Q: What does r2SCAN meta-GGA give for Cd4ZnSTe4 [R3m]?
A: The formation energy per atom is -0.58 eV atom⁻¹.

Q: What does r2SCAN meta-GGA give for Pb substituting for Ba (Pb_Ba) in BaUO4 [No. 57] (1 of 4 replaced)?
A: The substitution energy is 4.63 eV.

Q: What does HSE06 hybrid DFT give for PdFe2Cu2Ni2 [P-1]?
A: The net magnetic moment μ is 1.19 μB/atom.

Task: estimate the HSE06 hybrid DFT result for Re substituting for Y (Re_Y) in fergusonite YNbO4 (1 of 8 replaced).
Answer: substitution energy 10.14 eV

Q: What does MACE-MPA-0 (machine-learned potential) give for a neutral Y vacancy (V_Y) in MgY2AlN [No. 123] (30-atom supercell, elemental reference states)?
A: The energy of formation is 3.28 eV.

Task: estimate the r2SCAN+rVV10 result for Pb5SnS5Te [No. 156].
Answer: unit-cell edge length a 4.130 Å and c-axis length 22.88 Å

Q: What does r2SCAN meta-GGA give for N substituting for C (N_C) (next to 3 Hf and 3 V) in Hf2VC3 [No. 164] (1 of 12 replaced)?
A: The electronic DOS in a window of about ±0.4 eV centered on the Fermi energy is 0.326 states/eV per atom.

Task: estimate the HSE06 hybrid DFT result for P substituting for O (P_O) in CsO [No. 64] (1 of 16 replaced).
Answer: computed largest energy gap near the Fermi level 1.381 eV, computed energy gap between occupied and unoccupied states 1.381 eV, net spin magnetisation per cell 1 μB and maximum site-projected spin moment 0.167 μB

Task: estimate the HSEsol result for Sr3Al2SnO9 [P-3m1].
Answer: electronic DOS in a window of about ±0.4 eV centered on the Fermi energy 0.425 states/eV per atom

Q: What does vdW-DF3-opt1 give for a (100)-oriented surface of BaZrIr [No. 129] (slab thickness = 14.0 Å)?
A: The computed band-gap energy is 0.00 eV.

Q: What does GGA-PBEsol give for a (110)-oriented surface of Ag2F5 [No. 15] (slab thickness = 9.6 Å)?
A: The E_surf is 0.26 J m-2.

Task: estimate the r2SCAN meta-GGA result for Hg3SSe2 [No. 36].
Answer: unit-cell edge length a 12.96 Å, b-axis length 7.474 Å, c-axis length 7.061 Å, volumetric mass density 7.691 g/cm³, average nearest-neighbor distance ⟨dNN⟩ 2.608 Å and average distance between S and its 4 nearest neighbours 2.575 Å

Q: What does GGA-PBEsol give for the (11-20) surface of CoPd2Ni [R3m] (6.6 Å film)?
A: The net magnetic moment μ is 0.83 μB/atom.

Q: What does GGA-PBEsol give for a (110)-oriented film of FeSi2 (~8 Å thick, outermost Fe replaced by Co)?
A: The average nearest-neighbor distance ⟨dNN⟩ is 2.292 Å, the out-of-plane distance between the outermost atoms is 5.786 Å and the shortest interatomic distance between a substituted site and the remainder of the film is 2.299 Å.

Task: estimate the r2SCAN meta-GGA result for Sr2TeSeV4O16 [No. 12].
Answer: formation energy per atom -2.29 eV atom⁻¹

Q: What does HSE06 hybrid DFT give for Au substituting for B (Au_B) in Mg3BN3 [No. 194] (1 of 6 replaced)?
A: The computed largest energy gap near the Fermi level is 1.742 eV, the computed energy gap between occupied and unoccupied states is 0.708 eV, the net spin magnetisation per cell is 2 μB and the maximum site-projected spin moment is 0.453 μB.

Task: estimate the DFT-LDA result for a (001)-oriented surface of VGa2Al8 [No. 2] (slab thickness = 20.8 Å).
Answer: work function Φ 4.44 eV

Task: estimate the vdW-DF-cx result for a neutral Al antisite on the P site (Al_P) (site 4 of 4) in In5AlP4As2 [No. 6] (24-atom supercell, elemental reference states) (remark: doubtful: it includes the strain energy of another functional's geometry).
Answer: energy of formation 2.72 eV

Task: estimate the MGGAC result for vanadium substituting for Ni in epsilon-FeSi-type NiSi (1 of 16 replaced).
Answer: electronic DOS in a window of about ±0.4 eV centered on the Fermi energy 0.278 states/eV per atom

Q: What does GGA-PBEsol give for ordered Mg1.5Zn1.5Se2O [No. 155] (remark: doubtful: the cell and its end members may not have kept one structure)?
A: The energy of mixing ΔE_mix (reference states: MgZnO2 and MgZnSe2, both in space group P-6m2) is 303.6 meV atom⁻¹.

Task: estimate the r2SCAN meta-GGA result for Sb substituting for Se (Sb_Se) (5-fold site) in In4Se3S2 [No. 12] (with 11.1% antimony).
Answer: unit-cell edge length a 13.48 Å, b-axis length 3.967 Å, c-axis length 9.969 Å, average bond length at the dopant site (5 nearest neighbors) 2.910 Å and volume change per atom 1.403 %

Task: estimate the HSE06 hybrid DFT result for a (11-20)-oriented surface of K3Cl2I [No. 164] (slab thickness = 9.2 Å).
Answer: average nearest-neighbor distance ⟨dNN⟩ 3.138 Å, film thickness (nucleus to nucleus) 7.750 Å and minimum atomic pair distance r_min 3.058 Å

Task: estimate the HSE06 hybrid DFT result for a neutral Si vacancy (site 1 of 3) in La2RuNi3Si4 [P-4m2] (30-atom cell).
Answer: electronic DOS in a window of about ±0.4 eV centered on the Fermi energy 0.356 states/eV per atom

Experiment gives Cs2NaVO4 (P21/m) a = 8.399, b = 6.247, c = 6.148 Å (diffraction, on the paper's own axes).
Task: estimate the r2SCAN meta-GGA result for Cs2NaVO4 [P21/m].
Answer: unit-cell edge length a 6.054 Å, b-axis length 6.165 Å and c-axis length 8.318 Å